Computed values

At the DFT-HSE06 level, SnF4 (Ccce, #68) shows a theoretical least direct gap of 5.52 eV, a theoretical band gap with spin-orbit coupling of 5.52 eV and a theoretical least direct gap with spin-orbit coupling of 5.52 eV.
According to DFT-HSE06, CuTmB5O10 (Ibam, #72) (remark: 4f levels left out) has a theoretical least direct gap of 4.62 eV.
At the DFT-HSE06 level, PbCuMn2Cl8 (Cmmm) shows a theoretical least direct gap of 1.65 eV and a theoretical band gap with spin-orbit coupling of 1.61 eV.
According to r2SCAN+rVV10, InPuSn2Cl8 (P-1) has a theoretical least direct gap of 1.07 eV and a theoretical band gap with spin-orbit coupling of 0.89 eV.
At the DFT-HSE06 level, K5Zr2F13 (C2/m) shows a theoretical least direct gap of 8.67 eV and a theoretical band gap with spin-orbit coupling of 8.64 eV.
At the DFT-HSE06 level, CdZnAsCl (R3m) shows a theoretical least direct gap of 0.16 eV, a theoretical band gap with spin-orbit coupling of 0.06 eV and a theoretical least direct gap with spin-orbit coupling of 0.06 eV.
According to DFT-HSE06, WK2F7 (C2/c, #15) has a theoretical least direct gap of 1.96 eV.
According to DFT-HSE06, Pu2InCl6 (P-31m, #162) has a theoretical least direct gap of 0.68 eV.
At the DFT-HSE06 level, VPO4 (Pnma, #62) shows a theoretical least direct gap of 3.17 eV.
At the DFT-HSE06 level, C34H32N2S2 (P-1) shows a theoretical least direct gap of 2.44 eV and a theoretical band gap with spin-orbit coupling of 2.44 eV.
According to DFT-HSE06, Tl3UNp2S6 (C2/m) has a theoretical least direct gap of 1.14 eV.
According to DFT-HSE06, Tl3Mg2NiF9 (P-3m1) has a theoretical least direct gap of 4.88 eV and a theoretical band gap with spin-orbit coupling of 4.83 eV.
According to DFT-HSE06, PuPbCsCl6 (P1, #1) has a theoretical least direct gap of 3.66 eV.
According to r2SCAN+rVV10, Ba2InNpS6 (P21/c) has a theoretical least direct gap of 0.34 eV and a theoretical band gap with spin-orbit coupling of 0.21 eV.
According to DFT-HSE06, K6ICl5 (C2/m, #12) has a theoretical least direct gap of 5.67 eV, a theoretical band gap with spin-orbit coupling of 5.42 eV and a theoretical least direct gap with spin-orbit coupling of 5.42 eV.
According to DFT-r2SCAN, CaSO3 (Ama2) has a theoretical least direct gap of 5.21 eV.
At the DFT-r2SCAN level, V2Zn2BaO8 (R-3, #148) shows a theoretical least direct gap of 3.45 eV.
According to DFT-HSE06, Ru2LiNa3O6 (C2/m, #12) has a theoretical least direct gap of 2.16 eV.
According to r2SCAN+rVV10, SnGa4Ba4Se12 (P-421c, #114) has a theoretical least direct gap of 1.93 eV and a theoretical band gap with spin-orbit coupling of 1.80 eV. In the lab, it shows a band gap of 2.16 eV (tetragonal).
According to DFT-HSE06, U3LiK3S8 (R-3m, #166) has a theoretical least direct gap of 2.38 eV.
According to DFT-HSE06, C11H8N2 (P-1) has a theoretical least direct gap of 3.27 eV and a theoretical band gap with spin-orbit coupling of 3.19 eV.
At the DFT-HSE06 level, Au2RbF7 (C2/c, #15) shows a theoretical least direct gap of 3.99 eV, a theoretical band gap with spin-orbit coupling of 3.84 eV and a theoretical least direct gap with spin-orbit coupling of 3.88 eV.
At the DFT-HSE06 level, In2BaAs2 (P2/m, #10) shows a theoretical least direct gap of 0.69 eV and a theoretical band gap with spin-orbit coupling of 0.68 eV.
According to DFT-HSE06, CuCo3P4O16 (Pm, #6) has a theoretical least direct gap of 1.67 eV.
At the r2SCAN+U level, V2TiO6 (C2/m, #12) shows a theoretical least direct gap of 0.93 eV.
According to DFT-HSE06, wurtz-stannite GaCd2AgSe4 has a theoretical least direct gap of 1.53 eV and a theoretical band gap with spin-orbit coupling of 1.47 eV. Experiment gives GaCd2AgSe4 (Pmn21) a band gap of 1.7 eV (293 K, optical absorption edge).
According to DFT-HSE06, MgMo2O5 (Cmcm) has a theoretical least direct gap of 1.91 eV.
At the DFT-HSE06 level, C11H15N3O6S (P21, #4) shows a theoretical least direct gap of 4.85 eV and a theoretical band gap with spin-orbit coupling of 4.83 eV.
According to DFT-HSE06, SrRbAsCl6 (P312, #149) has a theoretical least direct gap of 4.56 eV and a theoretical band gap with spin-orbit coupling of 4.39 eV.
According to r2SCAN+rVV10, TlZnSbSe3 (P21/m) has a theoretical least direct gap of 1.13 eV and a theoretical band gap with spin-orbit coupling of 0.99 eV.
At the DFT-HSE06 level, In2Ba2Si3O10S (Pca21, #29) shows a theoretical least direct gap of 4.49 eV and a theoretical band gap with spin-orbit coupling of 4.44 eV. Experiment gives In2Ba2Si3O10S (orthorhombic) a band gap of 4.64 eV.
According to DFT-HSE06, KAl(BH4)4 (Fddd) has a theoretical least direct gap of 8.00 eV and a theoretical band gap with spin-orbit coupling of 7.96 eV.